DFT results

We ran r2SCAN on RbNaCoMnSe3 (space group P21/c) (remark: the magnetic order is undecided) and found that its net moment is 0.29 μB per atom.

We ran r2SCAN on orthorhombic AuCo3 (space group #49) and found that its largest atomic moment is 2.08 μB, its magnetisation is 1.34 T, its size of the spin polarisation at Fermi level is 67 % and its lead of parallel spins over the best other order is 25 meV per magnetic atom.

We ran r2SCAN on rhombohedral Mn3Y2Ge (space group #166) and found that its bulk modulus is 67 GPa.

We ran r2SCAN+U on tetragonal Fe2CuO4 (space group #91) and found that its calculated band gap is 1.43 eV.

When beta-KSiH3 is calculated with r2SCAN, the bulk modulus is 14 GPa.

When monoclinic Ag2LiF6 (space group #7) is calculated with HSEsol (remark: the magnetic order is undecided), the largest atomic moment is 0.98 μB, the magnetisation is 0.00 T and the lead of parallel spins over the best other order is -37 meV per magnetic atom.

As measured, GaFeO3 (phase not stated) has a density of 5.53 g/cm³ (Ga(2-x)Fe(x)O3 with x about 1, orthorhombic). When monoclinic GaFeO3 (space group #12) is calculated with r2SCAN+U, the density is 5.33 g/cm³ and the energy above competing phases is 30 meV/atom.

When orthorhombic GaCu5O3S (space group #29) is calculated with r2SCAN+rVV10, the energy of formation is -0.74 eV per atom.

Experimentally, Al2SiO5 (P-1) has a density of 3.6 g/cm³ (kyanite, specific gravity). We ran r2SCAN on kyanite (Al2SiO5) (space group P-1) and found that its density is 3.67 g/cm³, its energy above competing phases is -6 meV/atom and its cohesive energy is 6.46 eV/atom.

When trigonal Zn5Ta3Ba (space group #164) is calculated with r2SCAN, the density is 8.95 g/cm³, the energy above competing phases is 41 meV/atom, the cohesive energy is 3.83 eV/atom and the states at Fermi level is 0.57 per eV per atom.

We ran r2SCAN+U on monoclinic NbGaCoO6 (space group #5) and found that its volume is 10.8 Å³ per atom.

When tetragonal CoTh2C2 (space group #139) is calculated with r2SCAN+rVV10, the volume is 17.4 Å³ per atom.

When InWN3 (space group R3m) is calculated with r2SCAN (remark: the magnetic order is undecided), the largest atomic moment is 0.16 μB, the magnetisation is 0.07 T, the size of the spin polarisation at Fermi level is 57 % and the lead of parallel spins over the best other order is 2 meV per magnetic atom.

When monoclinic KSiC11NF6 (space group #6) is calculated with r2SCAN+rVV10, the shear modulus is 61 GPa and the Young's modulus is 153 GPa.

We ran r2SCAN+U on orthorhombic MnCo2O3 (space group #36) and found that its largest atomic moment is 3.99 μB, its magnetisation is 0.00 T and its lead of parallel spins over the best other order is -93.5 meV per magnetic atom.

We ran r2SCAN on Ag2OF (space group Pbam) and found that its calculated least direct gap is 0.28 eV.

In the lab, TaC (rock salt, Fm-3m) shows a bulk modulus of 283 GPa (single crystal, from measured single-crystal elastic constants). We ran r2SCAN on hexagonal TaC (space group #194) (non-spin-polarized) and found that its bulk modulus is 339 GPa.

Experiment gives FeV (Pm-3m) a volume of 12.32 Å³/atom (diffraction). We ran r2SCAN on B2 FeV and found that its volume is 12.6 Å³ per atom.

We ran r2SCAN on tetragonal AlPd6FeB (space group #75) and found that its net moment is 0.00 μB per atom.

We ran PBEsol on the (010) surface of Ti2CoPd5 (space group Cmcm) and found that its surface energy is 2.23 J/m².

When rhombohedral InCsSiO4 (space group #146) is calculated with r2SCANh, the volume is 19.2 Å³ per atom.

We ran r2SCAN on orthorhombic Co4BaN2 (space group #65) and found that its volume is 12.5 Å³ per atom.

In the lab, Ge (Fd-3m) shows a cohesive energy of 3.9 eV per atom (approximate value). In the lab, Ge (diamond type, Fd-3m) shows a density of 5.35 g/cm³. When 4H-Ge (space group #194) is calculated with r2SCAN, the density is 5.29 g/cm³, the energy above competing phases is 8 meV/atom and the cohesive energy is 3.87 eV/atom.

When monoclinic MnCaSiO5 (space group #15) is calculated with r2SCAN+U, the shear modulus is 71 GPa and the Young's modulus is 184 GPa.